First-principles data

Sr3PtAlIn2Sn2 in Amm2, #38 / DFT-LDA / density of states within about 0.4 eV of the Fermi level: 0.464 states/eV per atom
VMn3Se6 in R3, #146, Ti incorporated on the Mn sublattice (site 2 of 3), 1 in 9 / PBEsol+DMFT (remark: not the ground state) / largest lasting moment of a d shell in the paramagnet: 3.390 μB / largest instantaneous moment of a d shell: 3.608 μB
Au4Ag5InSn2 in P3m1, #156, neutral Au vacancy (site 1 of 4), 48-atom cell / r²SCAN+rVV10 / density of states within about 0.4 eV of the Fermi level: 0.296 states/eV per atom
Mn2VS4 in C2/m, #12 / HSE06 hybrid DFT (remark: doubtful: it includes the strain energy of another functional's geometry) / formation energy: -1.06 eV per atom
(010) Ti6CoCu5 surface in Cmm2, #35, 12.9 Å film / DFT-LDA / density of states within about 0.2 eV of the Fermi level: 0.724 states/eV per atom
(10-10) tricopper germanide surface in P63/mmc, #194, 13.6 Å film / HSE12s / density of states within about 0.2 eV of the Fermi level: 0.254 states/eV per atom
CsLiHgF6 in P312 / PET-MAD-S 1.6 (machine-learned potential) / bulk modulus: 26 GPa
Ni7LiCu4 in Pmm2, #25 / HSE06 hybrid DFT (remark: doubtful: it includes the strain energy of another functional's geometry) / formation energy: 0.00 eV per atom
(100) ScB4 surface in P4/mbm, #127, 13.8 Å film / v2-sregTM / work function: 4.28 eV
(101) Hf2Ge surface in I4/mcm, #140, 4.1 Å film / DFT-LDA / calculated band gap: 0.00 eV [expt.: bulk Hf2Ge (I4/mcm): band gap = 0 eV (metallic, no gap)]
Au7Cu2 in P-62m, #189, Li incorporated on the Au sublattice (12-fold site), 1 in 21 / MACE-MPA-0 (machine-learned potential) / substitution energy: -1.23 eV
(100) SrIrGe3 surface in I4mm, #107, 13.3 Å film / DFT-LDA / work function: 4.11 eV
AgRh3Ni5 in Fmm2 / r2SCAN meta-GGA / calculated band gap: 0.00 eV
hexagonal silver nickel oxide in P63/mmc, #194, neutral Ni vacancy, 32-atom cell / r2SCAN meta-GGA (remark: doubtful: the cells may differ in a second way, such as a distortion that only some of them made, so their differences needn't come from the stated change) / density of states within about 0.4 eV of the Fermi level: 0.330 states/eV per atom / spin polarisation near the Fermi level: 63.84 % / largest spin moment on one atom: 1.145 μB
BaPdN in P42/mmc, #131, C incorporated on the N sublattice, 1 in 8 / HSEsol / density of states within about 0.4 eV of the Fermi level: 0.340 states/eV per atom
ScPtPd2 in P4/mmm, #123, neutral Pd vacancy, 32-atom cell, from the pure elements / BEEF-vdW (remark: doubtful: it includes the strain energy of another functional's geometry) / formation energy: 1.48 eV
Pt5PbSi in P4/mmm, neutral Pt vacancy (11-fold site), 28-atom cell / r2SCAN meta-GGA / largest shift of a host atom: 0.183 Å
(10-11) diyttrium triselenide surface in R-3c, #167, 5.9 Å film / HSE06 hybrid DFT / surface energy: 0.57 J/m²
(100) MgCe2Ni2 surface in P4/mbm, #127, 7.4 Å film / DFT (PBEsol) / work function: 2.90 eV
Ga2Al5P5As2 in Cm / GFN1-xTB (tight binding) / bulk modulus: 67 GPa
Ga4SeS3Te2 in Cm / PET-MAD-S 1.6 (machine-learned potential) / bulk modulus: 29 GPa
MnSe2O5 in C2/c, (001) surface, 7.6 Å film / HISS / calculated band gap: 4.62 eV
InSb2Se in R3m, #160, isolated sheet, 2 layers / HSE06+D3(BJ) (remark: doubtful) / work function: 5.31 eV
scheelite lutetium vanadate, Ba incorporated on the Lu sublattice, 1 in 4 / DFT (PBEsol) / substitution energy: 4.58 eV